Simulation summary

Formula	Space group	Case	Theory	Result	measured
Li3Sb	Fm-3m	-	PBEsol	a-axis length 6.492 Å; mass density 3.461 g/cm3; ⟨d_NN⟩ 2.811 Å; smallest interatomic separation 2.811 Å	a = 6.56 Å (β, cubic), density 3.29 g/cm³ (β)
A15 Ta3Si	-	Bi_Si defect, dopant: Bi, 12.5%	PBE	a-axis length 5.160 Å; mean distance between the dopant and its 12 nearest neighbours 2.995 Å; relative change in volume per atom 2.167 %	-
rhombohedral ordered Sn0.5Ge0.5Te	R3m	-	PBEsol	a-axis length 4.296 Å; unit-cell edge length c 42.90 Å; mass density 6.491 g/cm3; ⟨d_NN⟩ 2.960 Å; smallest interatomic separation 2.890 Å	-
trigonal InGa3Te2S2	P3m1	-	r2SCAN+D3(BJ)	a-axis length 3.909 Å; unit-cell edge length c 16.44 Å	-
WSSe	-	two-dimensional crystal	PBEsol	a-axis length 3.207 Å; thickness d from the bottommost to the topmost atom 3.244 Å	-
cubic copper(I) nitride	Pm-3m	-	PBEsol	a-axis length 3.765 Å	a = 3.813 Å (anti-ReO3 type)
rhombohedral LaBiFe2O6	R3	-	PBE	a-axis length 5.618 Å; unit-cell edge length c 13.79 Å	-
γ-nickel	-	Zn_Ni defect, dopant: Zn, 3.7%	LDA	a-axis length 3.434 Å; mean distance between the dopant and its 12 nearest neighbours 2.441 Å; relative change in volume per atom 0.750 %	-
orthorhombic ordered Sn0.5Ge0.5N	Ima2	-	r2SCAN	a-axis length 5.663 Å; unit-cell parameter b 7.734 Å; unit-cell edge length c 5.093 Å; mass density 6.532 g/cm3; ⟨d_NN⟩ 1.954 Å; smallest interatomic separation 1.828 Å	-
WMoSe4	Pm	-	PBE+D3(BJ)	a-axis length 5.691 Å; unit-cell parameter b 3.285 Å; unit-cell edge length c 6.630 Å; mass density 8.327 g/cm3; ⟨d_NN⟩ 2.531 Å; cell angle beta (conventional cell) 106.6 deg	-
tetragonal BaFe2P2	I4/mmm	-	PBEsol	a-axis length 3.788 Å; unit-cell edge length c 12.13 Å; mass density 5.931 g/cm3; ⟨d_NN⟩ 2.412 Å; smallest interatomic separation 2.189 Å	a = 3.84, c = 12.442 Å
InGaSSe	-	As_S defect in a sheet, 1-in-9 replacement	PBEsol	a-axis length 3.802 Å; thickness d from the bottommost to the topmost atom 5.077 Å; mean distance between the dopant and its 3 nearest neighbours 2.457 Å; per-atom area change ΔA/A_0 1.374 %	-
rock salt tin monoselenide	-	-	r2SCAN	a-axis length 6.009 Å; mass density 6.051 g/cm3; ⟨d_NN⟩ 3.005 Å; average distance from Sn to its 6 nearest neighbors 3.005 Å	a = 6.02 Å (cF8); SnSe (Pnma): density 6.179 g/cm³
Ti4AlN3	P63/mmc	-	PBE	a-axis length 2.995 Å; unit-cell edge length c 23.45 Å	a = 2.99, c = 23.37 Å
hexagonal HfSiC2	P63mc	Sb_Si defect, +0.8% biaxial strain in the (0001) plane (indexed on the ordered cell), 1 in 8	PBEsol	a-axis length 3.369 Å; unit-cell edge length c 10.83 Å; mean distance between the dopant and its 4 nearest neighbours 2.158 Å; relative change in volume per atom 1.743 %	-
WVS2Te2	P3m1	-	PBE+D3(BJ)	a-axis length 3.325 Å; unit-cell edge length c 12.60 Å	-